First-principles data

DFT (r2SCAN) gives LaCoNiB2 (I-4m2) an E_form of -0.4 eV/atom. DFT (r2SCAN) predicts that Ta2MoW5 (P-4m2) has a theoretical bandgap of 0.0 eV. hybrid DFT (HSE06) predicts that Hf2LaKO6 (No. 12) has a volume of 19 A^3/atom. PBEsol+DMFT gives NiVC (No. 189) (lattice fixed to that of TiNiC) a largest long-lived d-shell local moment in the paramagnetic state of 0.342 μB, a largest instantaneous d-shell magnetic moment of 1.852 μB and a quasiparticle mass enhancement of 1.385. hybrid DFT (HSE06) predicts that Zn2CdBeTe4 (No. 160) has a theoretical bandgap of 2.0 eV. r2SCAN+rVV10 predicts that LiRbCsSb (No. 11) (remark: doubtful) has a directionally averaged hole effective mass (harmonic mean) of 2.054 m_e. vdW-DF predicts that tetragonal MoO2 (sheared by +3.6% between the [110] and [001] axes) (remark: doubtful: the run may have ended in a false, metastable or unconverged electronic or spin state) has a net magnetization of 0.0 μB/atom. PET-OMat-S (machine-learned potential) predicts that Sn2SiC (No. 156) (under uniaxial strain of +2% in the [0001] direction) has a volume of 22 A^3/atom. mBEEF predicts that Mn2CaNAs (No. 63) (remark: not the ground state) has an electronic DOS in a window of about ±0.4 eV centered on the Fermi energy of 0.599 states/eV per atom, a spin polarization P close to the Fermi level of 8.71 % and a largest on-site spin moment of 1.999 μB. DFT (PBEsol) gives YLa3Se8 (No. 8) a CBM effective mass of 0.33 m_e. MS1 gives Nb6NiPt (Pm-3) a volume of 17 A^3/atom. Measurements on unstrained AgInO2 (3-layer polytype, R-3m) find a highest zone-centre phonon of 614 cm⁻¹ (powder, Raman). SOGGA gives delafossite AgInO2 (R-3m) (+2% uniaxial strain along [11-20], other dimensions held) (remark: without LO-TO splitting) a highest phonon wavenumber at q = 0 (without LO–TO splitting) of 590 cm⁻¹.